DFT results

Measurements on Zr0.5Ti0.5F3 (Fm-3m) find a volume of 17.29 Å³/atom (diffraction). When ordered Zr<sub>0.5</sub>Ti<sub>0.5</sub>F<sub>3</sub> in Fm-3m is calculated with r²SCAN, the volume per atom is 17 Å³ per atom.